crystal  symmetry  case  method  remark  top zone-centre optical mode [cm^-1]  measured
EuC2  I4/mmm  -  PBEsol  without LO-TO splitting  1730  EuC2 (C2/c): highest zone-centre phonon = 1837 cm⁻¹ (powder, Raman)
MgGa2GeN4  I-42m  -1.5% [001] uniaxial strain  PET-OMat-S (machine-learned potential)  without LO-TO splitting  684  -
NaCrTiS4  Cm  at 2.5 GPa  HSE06  without LO-TO splitting  414  -
TiZrGe  P4/nmm  -  PBEsol  without LO-TO splitting  265  -
IrRhCdPb  F-43m  -  LDA+SOC  without LO-TO splitting  167  -
BaCdIn3  I-4m2  -  PBEsol  without LO-TO splitting  163  -
ScAlN2  R-3m  at 2.5 GPa  PET-OMAD-S (machine-learned potential)  without LO-TO splitting  680  -
Mg3ZnGe2O8  R-3m  -  r2SCAN  without LO-TO splitting  768  -
Al2Pd3Zn  P4/mmm  cell parameters taken from Mg2Pd3Zn  r2SCAN  without LO-TO splitting  264  -
YCuSeTe  R-3m  cell parameters taken from LaCuSeTe  MACE-MPA-0 (machine-learned potential)  without LO-TO splitting  180  -
CsIF6  R-3m  -  PBEsol  without LO-TO splitting  558  -
TlSbBr6  C2/m  -  PET-MAD-S 1.6 (machine-learned potential)  doubtful: it relaxed to a cell whose proportions differ from the given one's by over 8%; without LO-TO splitting  246  -
Sc2GeSb  R-3m  -  MACE-MPA-0 (machine-learned potential)  without LO-TO splitting  214  -
K2SeS  P6_3mc  +4.5% isotropic strain within the (0001) plane  r2SCAN  without LO-TO splitting  360  -
Ag2CO3  P21/m  +1.5% shear strain between [001] and [010]  PBEsol  without LO-TO splitting  1497  -
A15 Fe  Pm-3n  -1.2% biaxial strain in the (001) plane  r2SCAN  without LO-TO splitting  402  -
Ga4AsSb3  P3m1  cell parameters taken from In4AsSb3  PBEsol  without LO-TO splitting  191  -
MnCoNi4  Pmm2  at 5 GPa  PBEsol  without LO-TO splitting  303  -
TbRu2B2  I4/mmm  cell parameters taken from TbFe2B2  MACE-MPA-0 (machine-learned potential)  without LO-TO splitting  524  -
BaLaPt2Bi2  P-3m1  -  PBEsol  without LO-TO splitting  142  -
Ag2CdSiSeTe3  Cm  -3.6% biaxial strain in (100), no Poisson relaxation  r2SCAN  without LO-TO splitting  409  -
NaCuMgSnSe4  I-4  -  PET-MAD-S 1.6 (machine-learned potential)  without LO-TO splitting  283  -
CaNiGeSi2  I4mm  -  PET-OMat-S (machine-learned potential)  without LO-TO splitting  341  -
CsLiGeF6  P312  -  r2SCAN+D3(BJ)-ATM  without LO-TO splitting  610  -
FeB2  R-3m  -  MACE-MPA-0 (machine-learned potential)  without LO-TO splitting  955  -
SrAu2Ga  C2/m  cell parameters taken from SrCu2Ga  r2SCAN  without LO-TO splitting  222  -
IrN2  P21/c  +1.5% uniaxial strain along [100]  PET-OMat-S (machine-learned potential)  without LO-TO splitting  834  -
Na3Ca3P2Sb  P-62m  -  PBEsol  without LO-TO splitting  247  -
InAl3P2As2  Cm  -  PBEsol  without LO-TO splitting  421  -
CdZnSeTe  I2_12_12_1  at 4 GPa  PBEsol  without LO-TO splitting  230  -
InAsS  P2_1/m  -  r2SCAN  without LO-TO splitting  293  -
Ba2ZrPbO6  Fm-3m  +0.5% [111] uniaxial strain  r2SCAN  without LO-TO splitting  747  -